DFT results

1. CsZnAlF₆ (Imma): r²SCAN+rVV10 atomic volume 14.2 Å^3/atom
2. MgZr₈Al₂Pb₃SnN₄ (Pm): DFT-r2SCAN atomic volume 19.1 Å^3/atom
3. Al₄Ge₃O₁₂ (C2/m): DFT-HSE06 atomic volume 9.6 Å^3/atom
4. Zn3(SeH)2Se2 (Fdd2): r²SCAN+rVV10 atomic volume 21.4 Å^3/atom
5. Ca₂BiI (Fd-3m): r²SCAN+rVV10 atomic volume 35.1 Å^3/atom
6. Ru₄GaAl₄Ge (Pmma): DFT-r2SCAN atomic volume 13.7 Å^3/atom
7. ordered ZnSn₀.₀₆₂₅Si₀.₉₃₇₅N₂ (P1): r²SCANh atomic volume 10.4 Å^3/atom
8. Hf₂TiO₆ (C2/c): DFT-r2SCAN atomic volume 11.0 Å^3/atom
9. Ti6Sn2B (Fm-3m): DFT-r2SCAN atomic volume 16.8 Å^3/atom
10. NiGaS₂Cl (R3m): r²SCAN+rVV10 atomic volume 19.4 Å^3/atom
11. ordered NaMg₂In₀.₈Ga₀.₂Te₄ (Pmn2₁): r²SCAN+rVV10 atomic volume 35.2 Å^3/atom
12. Ga₂GeO₅ (Pnnm): DFT-r2SCAN atomic volume 12.3 Å^3/atom
13. ScNbN₂ (R-3m): DFT-PBEsol atomic volume 10.7 Å^3/atom
14. LiYH₄ (P-42c): DFT-r2SCAN atomic volume 11.0 Å^3/atom
15. RbSc₃Ru₂Sn (I4/mmm): DFT-r2SCAN atomic volume 24.0 Å^3/atom
16. Cu₂Zn₂Ge (P-3m1): DFT-PBEsol atomic volume 14.3 Å^3/atom
17. MoFe₉Sb₃ (Ama2): DFT-r2SCAN atomic volume 16.4 Å^3/atom
18. TlCuS (Cmcm): r²SCAN+rVV10 atomic volume 24.4 Å^3/atom
19. Li₂Ca₂Mg₂Sn₂Te₇ (R-3m): DFT-r2SCAN atomic volume 29.0 Å^3/atom
20. ScTaC₂ (Fd-3m): DFT-r2SCAN atomic volume 11.7 Å^3/atom
21. Ba₂₀OTe₁₉ (P-1): r²SCAN+rVV10 atomic volume 42.8 Å^3/atom
22. Al₃₂BiAs₃₁ (P-43m): r²SCANh atomic volume 23.0 Å^3/atom
23. Ni8In4MoTe8 (P63/mmc): r²SCAN+rVV10 atomic volume 20.1 Å^3/atom
24. PtGe₃O₈ (Pnn2): DFT-r2SCAN atomic volume 9.6 Å^3/atom
25. TlSc₃O₆ (Ia-3): DFT-r2SCAN atomic volume 12.7 Å^3/atom
26. silver ferrite (AgFeO₂) (Pna2₁): DFT-r2SCAN atomic volume 13.8 Å^3/atom; vs measured: AgFeO2 (R-3m): volume = 12.39 Å³/atom (diffraction)
27. CsMo₁₄Bi₄ (P4/mmm): DFT-r2SCAN atomic volume 21.3 Å^3/atom
28. Y₄ON₃ (I4/mmm): DFT-r2SCAN atomic volume 14.4 Å^3/atom
29. Al8Cr3Te16 (P-3m1): r²SCAN+rVV10 atomic volume 30.4 Å^3/atom
30. KGd₃MgHfO₈ (P-42₁m): DFT-r2SCAN atomic volume 13.9 Å^3/atom
31. Sr₂CaBN₃ (P4/mmm): DFT-r2SCAN atomic volume 16.5 Å^3/atom
32. Mg₂IrZn (Fm-3m): r²SCAN+rVV10 atomic volume 15.4 Å^3/atom